## HgI2Cl (P1)
HSE06+D3 results
V/N: 40.4 A^3/atom

## HfCoGe2 (#129)
HSE06 results
V/N: 15.6 A^3/atom

## In7N3Sb4 (#146)
HSE06 results
V/N: 24.4 A^3/atom

## hexagonal InFeO3 (#194), at p = 3 GPa
optPBE-vdW results
remark: not the ground state; doubtful
V/N: 11.5 A^3/atom
experimental value: InFeO3 (P63/mmc) at ambient pressure: volume 11.67 Å³/atom (296 K, diffraction)